Computed values

In the lab, BeGeN2 (Pmc21) shows a band gap of 4.9 eV (powder, diffuse reflectance).
Task: estimate the LC-ωPBE+SOC result for chalcopyrite BeGeN$_2$.
Answer: computed smallest valence-to-conduction band gap at the same k-point 9.736 eV

Q: What does r²SCAN give for Al$_3$AsSb$_2$ (space group P3m1) (under 1 GPa)?
A: The computed smallest valence-to-conduction band gap at the same k-point is 0.875 eV.

Experiment gives CdO (Fm-3m) a smallest direct gap of 2.2 eV.
Q: What does HSE06 give for CdO (space group R3m)?
A: The computed smallest valence-to-conduction band gap at the same k-point is 1.045 eV.

Q: What does HISS+SOC give for GeSbSe$_3$ (space group R-3)?
A: The computed smallest valence-to-conduction band gap at the same k-point is 0.401 eV.

As measured, NaNO2 (Imm2) has an optical gap of 3.14 eV (293.15 K, optical absorption edge).
Task: estimate the PBEsol result for ferroelectric sodium nitrite.
Answer: computed smallest valence-to-conduction band gap at the same k-point 2.603 eV

Task: estimate the HSE06 result for CaBe2PAs (space group I4mm) (on the lattice of SrBe2PAs).
Answer: computed smallest valence-to-conduction band gap at the same k-point 1.501 eV

Task: estimate the DD-PBE0 result for Ba$_2$SiF$_8$ (space group C2/m).
Answer: computed smallest valence-to-conduction band gap at the same k-point 11.82 eV

Task: estimate the ωB97X result for KAu (space group Fm-3m).
Answer: computed smallest valence-to-conduction band gap at the same k-point 6.494 eV

Experimentally, unstrained BeSe (zincblende, F-43m) has a smallest direct gap of 5.5 eV (direct gap at zone centre).
Task: estimate the DD-r²SCANH result for B3 beryllium selenide (-1.5% (001) biaxial strain).
Answer: computed smallest valence-to-conduction band gap at the same k-point 6.042 eV

Task: estimate the HSE06 result for Mg$_2$Cd$_2$S$_3$Se (space group R3m).
Answer: computed smallest valence-to-conduction band gap at the same k-point 2.750 eV

Q: What does r²SCAN+rVV10 give for Sn$_2$As$_2$Te$_5$ (space group P-3m1) (-2% (0001) biaxial strain)?
A: The computed smallest valence-to-conduction band gap at the same k-point is 0.218 eV.

Task: estimate the HSE06 result for LaGaSe2 (space group P21) (+3% biaxial strain in the (001) plane).
Answer: computed smallest valence-to-conduction band gap at the same k-point 1.370 eV, strain energy 16.19 meV per atom and mean in-plane normal stress in the tension-positive convention 3.282 GPa